Formula & Space group & System & experiment & Method & Remark & Result \\
\hline
PtMnO$_3$ & R-3, #148 & - & - & PBEsol+SOC & - & largest local spin magnetic moment μ$_{spin}$ 4.245 Bohr magnetons; maximum magnitude of the site-projected orbital moment 0.019 Bohr magnetons \\
WVSe$_3$Te & P3m1, #156 & in the unit cell of NbWSe$_3$Te & - & r²SCAN+D3(BJ) & - & largest local spin magnetic moment μ$_{spin}$ 1.106 Bohr magnetons \\
RuLaBa$_2$O$_6$ & P-1, #2 & +1% biaxial (100) strain at constant perpendicular cell length & unstrained RuLaBa2O6 (P-1): ordered moment 1.96 μB (powder, for Ru, neutron diffraction) & PBEsol & not the ground state & largest local spin magnetic moment μ$_{spin}$ 1.676 Bohr magnetons; strain energy 2.681 meV per atom; avg. in-plane stress (+ = tension) 2.738 GPa \\
tetragonal copper nitroprusside (CuFeC$_5$N$_6$O) & - & +2.4% biaxial (001) strain at constant perpendicular cell length & - & r2SCAN & - & largest local spin magnetic moment μ$_{spin}$ 0.747 Bohr magnetons; strain energy 11.40 meV per atom; avg. in-plane stress (+ = tension) 3.621 GPa \\
VCaO$_3$ & Cmcm, #63 & - & - & PBEsol+SOC & - & largest local spin magnetic moment μ$_{spin}$ 0.989 Bohr magnetons; maximum magnitude of the site-projected orbital moment 0.023 Bohr magnetons \\
HfGd$_3$O & P-4m2, #115 & - & - & HSE06 & - & largest local spin magnetic moment μ$_{spin}$ 7.152 Bohr magnetons \\
MnHgBeTe$_3$ & Imm2, #44 & - & - & revPBE0 & not the ground state & largest local spin magnetic moment μ$_{spin}$ 4.659 Bohr magnetons \\
AlTiCe$_2$O$_6$ & R-3, #148 & - & - & PBEsol+SOC & - & largest local spin magnetic moment μ$_{spin}$ 0.994 Bohr magnetons; maximum magnitude of the site-projected orbital moment 0.854 Bohr magnetons \\
PbCoNb & F-43m, #216 & in the unit cell of NbIrPb & - & WC & - & largest local spin magnetic moment μ$_{spin}$ 0.000 Bohr magnetons \\
NdKSe$_2$ & R-3m, #166 & - & - & PBEsol & - & largest local spin magnetic moment μ$_{spin}$ 3.071 Bohr magnetons \\
ScFeO3 & Amm2 & - & ScFeO3 (R3c): ordered moment 3.71 μB (for Fe, roughly, at 5 K) & r²SCAN+SOC & not the ground state & largest local spin magnetic moment μ$_{spin}$ 4.086 Bohr magnetons; maximum magnitude of the site-projected orbital moment 0.013 Bohr magnetons \\
CrHfSi$_2$C$_4$ & P3m1, #156 & - & - & r²SCAN+SOC & - & largest local spin magnetic moment μ$_{spin}$ 2.193 Bohr magnetons; maximum magnitude of the site-projected orbital moment 0.008 Bohr magnetons \\
FeLaSr$_2$O$_6$ & Fm-3m, #225 & - & - & PBEsol+U & not the ground state & largest local spin magnetic moment μ$_{spin}$ 3.119 Bohr magnetons \\
VMgI$_4$ & R-3m, #166 & uniaxial [11-20] strain of +3.6% & - & LDA & - & largest local spin magnetic moment μ$_{spin}$ 2.979 Bohr magnetons; strain energy 5.945 meV per atom; applied uniaxial stress (σ > 0 for tension) 1.731 GPa \\
CeLi$_2$CsCl$_6$ & R-3, #148 & - & - & r²SCAN+SOC & - & largest local spin magnetic moment μ$_{spin}$ 0.988 Bohr magnetons; maximum magnitude of the site-projected orbital moment 0.192 Bohr magnetons \\
MnSnF6 & Fm-3m & - & - & r2SCAN & not the ground state & largest local spin magnetic moment μ$_{spin}$ 4.422 Bohr magnetons \\
NiPdF$_6$ & R-3, #148 & +0.75% [0001]/[11-20] shear strain & - & r2SCAN & - & largest local spin magnetic moment μ$_{spin}$ 1.702 Bohr magnetons; strain energy 0.122 meV per atom; σ$_{shear}$ 0.448 GPa \\
V$_2$MgBr$_6$ & C2/m, #12 & - & - & LDA & not the ground state & largest local spin magnetic moment μ$_{spin}$ 3.142 Bohr magnetons \\
ZrVN2 & Pmma & - & - & HISS & - & largest local spin magnetic moment μ$_{spin}$ 1.332 Bohr magnetons \\
NiMg$_5$O$_6$ & C2/m, #12 & - & - & AK13 & - & largest local spin magnetic moment μ$_{spin}$ 1.635 Bohr magnetons \\
NiLiBr$_4$ & I-4, #82 & - & - & r2SCAN & - & largest local spin magnetic moment μ$_{spin}$ 1.704 Bohr magnetons \\
TiCaF$_5$ & C2/c, #15 & - & - & r²SCAN+rVV10 & - & largest local spin magnetic moment μ$_{spin}$ 0.753 Bohr magnetons \\
VBrCl & P3m1, #156 & - & - & mTASK & not the ground state & largest local spin magnetic moment μ$_{spin}$ 2.826 Bohr magnetons \\
CoC$_2$N$_2$S$_2$ & C2/m, #12 & - & ordered moment 3.02 μB (for Co, 1.5 K, neutron powder diffraction) & SCAN+rVV10 & - & largest local spin magnetic moment μ$_{spin}$ 2.546 Bohr magnetons \\
MoTeS$_4$ & P2/m, #10 & +3% biaxial (100) strain at constant perpendicular cell length & - & HSE06 & - & largest local spin magnetic moment μ$_{spin}$ 1.914 Bohr magnetons \\
Mn$_5$MgSSe$_5$ & Cm, #8 & in the unit cell of Ca$_5$MgSSe$_5$ & - & HSE06 & - & largest local spin magnetic moment μ$_{spin}$ 4.679 Bohr magnetons \\
CrSbF6 & R-3 & +1.5% shear strain between [1-100] and [0001] & - & AM05+U & - & largest local spin magnetic moment μ$_{spin}$ 2.909 Bohr magnetons \\
Pb2Fe2OS2F2 & I4/mmm & - & - & r²SCAN+rVV10 & - & largest local spin magnetic moment μ$_{spin}$ 3.414 Bohr magnetons \\
WCu$_2$MgO$_6$ & R3, #146 & - & - & LDA+SOC & - & largest local spin magnetic moment μ$_{spin}$ 0.582 Bohr magnetons; maximum magnitude of the site-projected orbital moment 0.143 Bohr magnetons \\
Cs2RuBr6 & Fm-3m & - & - & r2SCAN & - & largest local spin magnetic moment μ$_{spin}$ 1.469 Bohr magnetons \\
LiFeBr4 & I-4 & - & - & PBEsol+U & - & largest local spin magnetic moment μ$_{spin}$ 3.881 Bohr magnetons \\
FeLaBa$_2$O$_6$ & Fm-3m, #225 & in the unit cell of Ba$_2$ScFeO$_6$ & - & HSE06 & - & largest local spin magnetic moment μ$_{spin}$ 2.624 Bohr magnetons \\